First-principles data

Crystal  Symmetry  Method  Result  observed
LaReSi2  Cmcm  isotropic Eliashberg theory in PBEsol  superconducting temperature by isotropic Eliashberg theory 0.5 K  -
SrPd3Ga2  P6/mmm  r²SCAN  share of sunlight that a flat surface absorbs 37 %; plasmonic quality −ε1/ε2 at 800 nm 0.77; reflectance at 800 nm 67 %; transmittance of daylight through a film 10 nm thick 37 %; contrast of the reflectance between polarisations at 800 nm 29 points  -
KPO3  P21/c  HSE06  calculated least direct gap 7.30 eV  -
La2Ni2I  Ama2  GGA-PBEsol  energy of formation -0.72 eV/atom  -
HfIrSi  Pnma  isotropic Eliashberg theory in PBEsol  superconducting temperature by isotropic Eliashberg theory 4.2 K  superconducting temperature 3.5 K (C37 (Co2Si type))
LiAs  P21/c  r²SCAN  density 3.76 g/cm³; energy above competing phases -7 meV/atom; cohesive energy 2.80 eV/atom  density 3.77 g/cm³ (monoclinic, X-ray)
Sc2B  R-3m  GGA-PBEsol  density 3.04 g/cm³; states at Fermi level 1.12 per eV per atom  -
BiTeCl  Pnma  r2SCAN+rVV10  net moment 0.00 μB/atom  -
Na2SrSbH  P4/mbm  r2SCAN+rVV10  energy of formation -0.72 eV/atom  -
Zn3BeTe4  I-42m  HSE06  calculated band gap 2.67 eV  -
YbRu2As2  I4/mmm  r²SCAN  density 9.89 g/cm³; energy above competing phases -65 meV/atom; cohesive energy 4.83 eV/atom; states at Fermi level 0.45 per eV per atom  -
PbLaO2Cl  C2/m  r²SCAN  energy of formation -2.58 eV/atom  -
CaAl2SiP  P3m1  r²SCAN  density 2.50 g/cm³; cohesive energy 3.99 eV/atom; states at Fermi level 0.254 per eV per atom  -
TlCu2Se2  I4/mmm  r2SCAN+rVV10  ratio of the second-greatest to the greatest of the three principal plasma energies 1  -
RbB2F7  Cm  r2SCAN+rVV10  volume 13.7 Å³/atom  -
La3Ga5SnO14  P321  r²SCAN  volume 13.3 Å³/atom  volume 13.19 Å³/atom (diffraction)